Simulation summary

PBEsol run on Mn5In (Cmmm) finished: theoretical E_g = 0.0 eV
WC run on Fe5Sn (P-3m1), -4.5% biaxial strain in the (0001) plane finished: theoretical E_g = 0.0 eV
vdW-DF-C09 run on Nb12InAl3 (Pmmm), uniaxially strained by +1.5% along [010] finished: theoretical E_g = 0.0 eV
r2SCAN run on Ga3Al2As5 (I-4m2), +3% uniaxial strain along [100] finished: theoretical E_g = 1.2 eV [observed: Al0.40Ga0.60As (alloy, F-43m): band gap = 1.92 eV (film, 296 K, band-edge photoluminescence peak energy, composition by AES)]
LDA run on CoAg2Cu (P4/mmm), lattice fixed to that of CoPt2Cu finished: theoretical E_g = 0.0 eV
mBEEF run on WMo2S2Se2Te2 (P3m1) finished: theoretical E_g = 0.0 eV
PBEsol run on ZrTiSi (I4/mmm) finished: theoretical E_g = 0.0 eV
rev-vdW-DF2 run on Se2I (C2/m) finished: theoretical E_g = 0.2 eV
HSE06 run on Ru2As3P (Pm) finished: theoretical E_g = 0.9 eV
N12-SX run on Cs2PbTe2 (Ibam) finished: theoretical E_g = 2.1 eV
LDA run on MnCoPd2 (C2/m) finished: theoretical E_g = 0.0 eV
WC run on TaNbZn4Tl2 (P4/mmm) finished: theoretical E_g = 0.0 eV
DSH run on CsLiZrF6 (P312), -3% biaxial strain in the (0001) plane finished: theoretical E_g = 12.9 eV
r2SCAN run on LaScAl2O6 (R32) finished: theoretical E_g = 4.2 eV
r2SCAN-L run on BaFeCoO6 (P312), 1.5 GPa finished: theoretical E_g = 0.2 eV
RS-DDH run on KNiO6I (P312), uniaxially strained by +1.2% along [0001] finished: theoretical E_g = 3.6 eV
PBEsol0 run on Sr2SnO4 (P4_2/ncm), +1% [001] uniaxial strain, lateral dimensions fixed finished: theoretical E_g = 5.2 eV [observed: unstrained Sr2SnO4 (Cmce): optical gap = 4.6 eV (roughly, at an unstated temperature, by optical absorption)]
HSEsol run on HfMgTi2As2 (I4mm) finished: theoretical E_g = 0.0 eV
HSE06 run on Sc2HfZr3Zn6 (I4mm), (001) plane strained biaxially by +1% finished: theoretical E_g = 0.0 eV
HSE06 run on CsSbF4 (C2), lattice fixed to that of CsAsF4 finished: theoretical E_g = 5.6 eV
r2SCAN run on CaScSeS (R3m), lattice fixed to that of CaYSeS finished: theoretical E_g = 0.0 eV
HSE06+D3(BJ) run on XeF2 (Fm-3m) finished: theoretical E_g = 0.0 eV
LDA run on H3Se2 (P1) finished: theoretical E_g = 1.5 eV
WC run on MgCd3ZnS3Se2 (P1), ordered P1 structure with 47% unlike-atom pairs finished: theoretical E_g = 1.2 eV